Calculated properties

rev-vdW-DF2 gives NbWSn2Se8 (space group P3m1) (at 6 GPa) a cell volume per atom of 20.9 A^3/atom. DFT (PBEsol) gives hexagonal TiSiC₂ (space group P6₃mc) a formation energy from the elements of -0.10 eV per atom. PBE+D3(BJ) predicts that trigonal MoReS₂Te₂ (space group P3m1) has a density of states N(E) averaged over approximately EF ± 0.2 eV of 0.430 states/eV per atom, a VRH shear modulus G of 40.34 GPa, a Young's modulus E in the Hill approximation of 98.31 GPa, an elastic stiffness c11 of 157.0 GPa, an elastic stiffness c12 of 30.33 GPa and an elastic stiffness c13 of 25.99 GPa. PBE+U gives tetragonal Cr₄RbF₁₃ (space group I-4) a formation energy from the elements of -2.86 eV per atom. HSE06@PBE predicts that cubic ordered AlSb₀.₅As₀.₅ (space group F-43m) has a theoretical Eg^dir of 1.113 eV. r2SCAN+D4 gives rhombohedral Ag₃InO₂ (space group R-3m) (pressurized to 7.5 GPa) a theoretical band gap Eg of 0.00 eV. DFT (PBEsol) gives 2H-SiC (space group P63mc) (-0.75% biaxial strain in the (10-10) plane) a cell volume per atom of 10.2 A^3/atom. In experiments on unstrained SiC (P63mc), the volume is 10.34 Å³/atom (diffraction). hybrid DFT (HSE06) gives Cu2PbGeS4 (space group I-4) (-1.2% biaxial strain in the (001) plane) a theoretical band gap Eg of 1.41 eV. As measured, unstrained Cu2PbGeS4 (trigonal) has a band gap of 1.55 eV.